First-principles data

When Cu2WO4 (space group No. 5) is calculated with r2SCAN, the rigidity modulus is 33 GPa and the Young modulus is 85 GPa.

When Hf9C4N6 (space group No. 15) is calculated with r2SCAN, the rigidity modulus is 184 GPa and the Young modulus is 441 GPa.

When Li2PtSn (space group No. 216) is calculated with r2SCAN, the rigidity modulus is 33 GPa and the Young modulus is 87 GPa.

When the (100) facet of Ta5GaSi3 (space group No. 62) is calculated with r2SCAN, the surface energy is 2.17 J/m2.

We ran r²SCAN+rVV10 on Ba2N (dibarium nitride) (space group No. 227) and found that its net spin moment is 0.00 μB per atom.

When LiMg4Pd2Pt4Tl (space group No. 129) is calculated with r2SCAN, the E_form is -0.70 eV atom⁻¹.

When paratellurite (tellurium dioxide) is calculated with HSE06 with spin-orbit coupling where it matters, at 300 K, the density of states effective mass for electrons mde with the HSE06 hybrid functional is 3.51 mₑ.

When AgAu2Al6 (space group No. 164) is calculated with r2SCAN, the bulk modulus B is 109 GPa.

When HfZr2Al12C12 (space group No. 156) is calculated with HSE06, the theoretical bandgap energy is 0.00 eV.

Experimentally, AlN (P63mc) has a volume of 10.43 Å³/atom (diffraction). We ran r2SCAN on AlN (aluminum nitride) (space group No. 223) and found that its volume per atom is 12.6 Å^3/atom.

We ran HSE06 on Rh3InSnS2 (space group R-3m) (no spin) and found that its volume per atom is 17.6 Å^3/atom.

When Al2SiSe (space group R32) is calculated with HSE06, the theoretical bandgap energy is 1.58 eV.

When IrPt (space group No. 129) is calculated with revTPSS, the E_form is 0.02 eV atom⁻¹.

When the (001) surface of TiWO5 (space group P4/n) is calculated with r²SCAN+U+rVV10, the IP is 9.01 eV.

When Mg13Cd7Zn14SnSe35 (space group P1) is calculated with HSEsol, the volume per atom is 25.0 Å^3/atom.

We ran r2SCAN on Y6Ni23 (space group No. 225) and found that its volume per atom is 13.8 Å^3/atom.

When NaBa2La5Zn16Al8 (space group No. 123) is calculated with r²SCAN+rVV10, the E_form is -0.40 eV atom⁻¹.

We ran rev-vdW-DF2 on CdIBr (space group No. 59) and found that its volume per atom is 36.8 Å^3/atom.

When CoMn2V3O8 (space group No. 166) is calculated with r2SCAN, the E_form is -2.26 eV atom⁻¹.

We ran r2SCAN on the (0001) facet of MgTiGa2B3 (space group No. 164) and found that its WF is 4.54 eV.

In experiments on Bi2O2(TeO3) (Aem2), the band gap is 3.21 eV. When Bi2O2(TeO3) (space group No. 39) is calculated with HSE06, the theoretical minimum direct energy gap is 3.14 eV.

We ran r2SCAN on the (100) surface of YHf2Re6 (space group I41/amd) and found that its surface energy is 2.72 J/m2.

When LiZn4AlSi6S6 (space group No. 36) is calculated with r²SCAN+rVV10, the bulk modulus B is 73 GPa.

When CsSc13Hf2Se12S12 (space group P2/m) is calculated with r²SCAN+rVV10, the net spin moment is 0.00 μB per atom.

We ran r²SCAN+rVV10 on Ba2Ac2GeS3 (space group Pmma) and found that its bulk modulus B is 54 GPa.

When HfCd (space group No. 63) is calculated with PBEsol, the net spin moment is 0.00 μB per atom.

When Ga2S3 (gallium(III) sulfide) (space group No. 160) is calculated with rev-vdW-DF2, the net spin moment is 0.00 μB per atom.

When KSc6Zr2N9 (space group No. 194) is calculated with r2SCAN, the E_form is -1.97 eV atom⁻¹.

When the (001) surface of NiGa2O4 (space group Imma) is calculated with r2SCAN, the IP is 7.71 eV.

We ran PBEsol on Nb2WRe5N12 (space group No. 38) and found that its bulk modulus B is 248 GPa.

When Y(BF4)3 (space group No. 226) is calculated with r2SCAN, the E_form is -3.38 eV atom⁻¹.

When Rb5CuSb2 (space group No. 166) is calculated with r²SCAN+rVV10, the net spin moment is 0.00 μB per atom.